Computed values

HSE06+D3 predicts that C₁₄H₁₂O₈S₄ [P1̄, triclinic] (-2% biaxial strain in the (001) plane) has an average volume per atom of 11 Å3/atom. In experiments on unstrained C14H12O8S4 (P-1), the volume is 11.43 Å³/atom (100 K, diffraction).

PBEsol predicts that Ag₃NbS₃Te [R3m, rhombohedral] has a directionally averaged hole effective mass (harmonic mean) of 0.605 m_0.